Computed values

Q: What does r²SCAN give for ordered Al0.125In0.125Ga0.75Sb [F-43m, cubic] (under 1 GPa)?
A: The volume per atom is 29.2 Å3/atom.

Task: estimate the PET-OMat-S (machine-learned potential) result for ScTlSe2 [R-3m, rhombohedral].
Answer: volume per atom 26.6 Å3/atom

Task: estimate the GGA-PBEsol result for FeCoNi2 [R3m] (at 3 GPa).
Answer: volume per atom 10.6 Å3/atom

Task: estimate the PET-OMat-S (machine-learned potential) result for BaSrTi2O6 [Amm2] (+1.5% biaxial strain in the (001) plane).
Answer: volume per atom 13.2 Å3/atom

Q: What does PET-OMAD-S+D3(BJ) (machine-learned potential) give for ordered Mg0.25Zn0.75Sn0.5Si0.5N2 [C2, monoclinic]?
A: The volume per atom is 11.6 Å3/atom.

Q: What does GGA-PBE give for YSc6N7 [C2/m, monoclinic]?
A: The volume per atom is 12.0 Å3/atom.

Q: What does GGA-PBEsol give for BaSrHfTiO6 [F-43m] (-2.4% biaxial strain in the (001) plane)?
A: The volume per atom is 12.7 Å3/atom.

Task: estimate the r²SCAN result for ordered In0.5Ga0.5As [Aem2, orthorhombic] (uniaxial [001] strain of -1.5%).
Answer: volume per atom 25.3 Å3/atom

Q: What does GGA-PBEsol give for LuF3 (lutetium trifluoride) [Pm-3m, cubic]?
A: The volume per atom is 19.2 Å3/atom.

Task: estimate the GGA-PBEsol result for Mo2NbN3 [P-6, hexagonal].
Answer: volume per atom 10.8 Å3/atom

Task: estimate the r2SCAN+D3(BJ) result for ZrReSe3Te [P3m1, trigonal] (under 6 GPa).
Answer: volume per atom 21.6 Å3/atom

Q: What does SevenNet-0 (machine-learned potential) give for ordered Cd0.75Zn0.25S0.5Se0.5 [Pm, monoclinic] (-1.2% isotropic strain within the (001) plane)?
A: The volume per atom is 26.1 Å3/atom.

Task: estimate the PET-OMAD-S (machine-learned potential) result for MgZnSe2 [P3m1] (+1.6% biaxial strain in the (0001) plane).
Answer: volume per atom 24.7 Å3/atom

Q: What does SevenNet-l3i5 (machine-learned potential) give for Co4NiGe10 [I4/mmm]?
A: The volume per atom is 14.8 Å3/atom.

Q: What does PET-OMat-S (machine-learned potential) give for cubic trivanadium silicide (-1% isotropic strain within the (111) plane)?
A: The volume per atom is 12.8 Å3/atom.
Experimentally, unstrained V3Si (Pm-3n) has a volume of 13.15 Å³/atom (diffraction).

Task: estimate the GGA-PBEsol result for YSc2In2N5 [Cm, monoclinic] (+2% isotropic strain within the (001) plane).
Answer: volume per atom 12.7 Å3/atom